Calculations on Cs [Im-3m, no. 229] with r2SCAN meta-GGA yield a volume of 123.1 Å³ per atom. When Cs (Im-3m) is measured, the volume is 110.45 Å³/atom (5 K, diffraction). With DFT (PBE), we obtain for Bi2GeTe4 [I-4m2, no. 119] a lowest optical phonon at the zone centre (negative if imaginary) of -94.94 cm⁻¹. Calculations on K5LiSe3 [P-62m] with HSE06 hybrid DFT yield a calculated smallest direct gap of 2.311 eV. Calculations on Ge2Ru [Cmce, no. 64] with SCAN yield a density of states within about 0.4 eV of the Fermi level of 0.558 states/eV per atom.